When Ba2AgSb in R3m is calculated with DFT (LDA), the average volume per atom is 39.5 A^3/atom. We ran DFT (r2SCAN) on Co3N in P6322 and found that its average volume per atom is 9.5 A^3/atom. When HfSc3Ta4Ga4 in I4mm is calculated with SevenNet-0 (machine-learned potential), the average volume per atom is 19.3 A^3/atom. We ran HISS on Cs2AgRhH6 in P-3m1 and found that its average volume per atom is 18.3 A^3/atom. We ran DFT (PBEsol) on tetragonal ordered Sc$_{0.25}$In$_{0.25}$Al$_{0.5}$N in P-4m2 and found that its average volume per atom is 12.5 A^3/atom. When MgPtO3 in Cmcm is calculated with DFT (PBEsol), the average volume per atom is 10.1 A^3/atom. We ran DFT (PBEsol) on Sr2Ag2SeTeF2 in P4mm and found that its average volume per atom is 20.6 A^3/atom. When tetragonal ordered ZnSe$_{0.25}$Te$_{0.75}$ in I-42m is calculated with PET-OMAD-S (machine-learned potential), the average volume per atom is 26.5 A^3/atom. When Cr3Si-type Ta$_3$Pt is calculated with DFT (r2SCAN), the average volume per atom is 17.3 A^3/atom. We ran r2SCAN+D3(BJ) on tetragonal Lu$_2$TiNbGe$_2$ in P-4m2 and found that its average volume per atom is 19.6 A^3/atom. When rhombohedral ordered W$_{0.75}$Mo$_{0.25}$ in R-3m is calculated with hybrid DFT (HSE06), the average volume per atom is 15.7 A^3/atom. We ran LAK on tetragonal ordered BaHf$_{0.75}$Zr$_{0.25}$O$_3$ in P4/mmm and found that its average volume per atom is 14.9 A^3/atom. When tetragonal Co$_5$Ni in P4/mmm is calculated with hybrid DFT (HSE06), the average volume per atom is 11.3 A^3/atom. When cubic Pt$_7$Ag in Fm-3m is calculated with DFT (r2SCAN), the average volume per atom is 15.4 A^3/atom. When tetragonal HfZr$_2$Ag in P4/mmm is calculated with BEEF-vdW, the average volume per atom is 21.8 A^3/atom. When ZrGeO4 in I41/a (+1.6% biaxial strain in the (100) plane) is calculated with hybrid DFT (HSE06), the average volume per atom is 10.6 A^3/atom. In experiments on unstrained ZrGeO4 (I41/a), the volume is 10.41 Å³/atom (diffraction). We ran DFT (PBEsol) on triclinic Al$_2$Te$_2$S in P1 and found that its average volume per atom is 27.5 A^3/atom. When tetragonal ordered Cd$_{0.8}$Zn$_{0.2}$Se$_{0.2}$Te$_{0.8}$ in I-4m2 ((001) in-plane biaxial strain of -0.75%) is calculated with PET-MAD-S 1.6 (machine-learned potential), the average volume per atom is 32.3 A^3/atom. We ran PET-MAD-S 1.6 (machine-learned potential) on Cu3AsS4 in P-43m (+2% biaxial strain in the (111) plane) and found that its average volume per atom is 18.7 A^3/atom. In the lab, unstrained Cu3AsS4 (Pmn21) shows a volume of 18.46 Å³/atom (diffraction). We ran DFT (PBEsol) on LuYO4 in Cm and found that its average volume per atom is 12.3 A^3/atom. When Ag3Al in R-3m is calculated with r2SCAN+SOC, the average volume per atom is 16.8 A^3/atom. We ran DFT (PBEsol) on rhombohedral CaCAs$_2$ in R-3m and found that its average volume per atom is 29.4 A^3/atom. When InAl3P2Sb2 in Cmm2 is calculated with DFT (PBEsol), the average volume per atom is 25.6 A^3/atom. We ran DFT (r2SCAN) on monoclinic K$_3$Pr$_2$YS$_6$ in C2/m and found that its average volume per atom is 27.3 A^3/atom. When orthorhombic ordered MgZn$_{0.5}$Cd$_{0.5}$PtO$_4$ in Imm2 (-1% axial strain in the [010] direction) is calculated with DFT (PBEsol), the average volume per atom is 11.5 A^3/atom. When SnHg4Se4Te in R3m is calculated with rVV10 (remark: doubtful: two programs disagree under rVV10), the average volume per atom is 26.5 A^3/atom. We ran hybrid DFT (HSE06) on LuRh2PtB in P4/mmm and found that its average volume per atom is 14.5 A^3/atom. When monoclinic MgVO$_2$ in C2/m is calculated with LC-ωPBE, the average volume per atom is 9.6 A^3/atom. We ran hybrid DFT (HSE06) on rhombohedral Sr$_3$VPO$_8$ in R3m (under 2.5 GPa pressure) and found that its average volume per atom is 13.2 A^3/atom. We ran DFT (PBEsol) on ScCa2BiO6 in R3 and found that its average volume per atom is 13.1 A^3/atom. We ran r2SCAN+SOC on tetragonal RbAgSe in P4/nmm and found that its average volume per atom is 28.3 A^3/atom. When TiWSi2C4 in P3m1 is calculated with hybrid DFT (HSE06), the average volume per atom is 11.5 A^3/atom.